DFT results

Formula; Space group; System; Method; Volume [Å³ per atom]; experiment
B20 MnSi; P213; +2.4% uniaxial strain along [110]; MACE-MPA-0 (machine-learned potential); 11.9; unstrained MnSi (P213): volume = 11.82 Å³/atom (diffraction)